Calculated properties

1. ScSbSeTe2 (C2/m): HSE06+D3(BJ) volume 27.9 A^3/atom
2. ZrTiGe (I4/mmm): PET-OMat-S (machine-learned potential) volume 18.2 A^3/atom
3. L12 PtCo3: WC volume 11.8 A^3/atom
4. GaAl2BN4 (I-4), -2% biaxial strain in the (001) plane: SOGGA volume 9.1 A^3/atom
5. NaNCO (R3m): r²SCAN volume 13.8 A^3/atom [experiment: volume 13.93 Å³/atom (diffraction)]
6. CsNaMg2As2 (P4mm): PBEsol+D3(BJ) volume 26.5 A^3/atom
7. Ba2AlGa3Te8 (P-42m): HISS volume 35.3 A^3/atom
8. zirconia (P42/nmc), +3% uniaxial strain along [100]: TM volume 11.4 A^3/atom [experiment: unstrained ZrO2 (P42/nmc): volume 11.16 Å³/atom (diffraction)]
9. Mg3Zn2S3Se2 (R3m): PET-OMat-S (machine-learned potential) volume 23.4 A^3/atom
10. BaZn4La (F-43m): r²SCAN volume 22.7 A^3/atom
11. MgTi2Pd3 (P4/mmm): SOGGA volume 15.1 A^3/atom
12. Hf2ZrSnSe8 (C2/m): r²SCAN+rVV10 volume 25.8 A^3/atom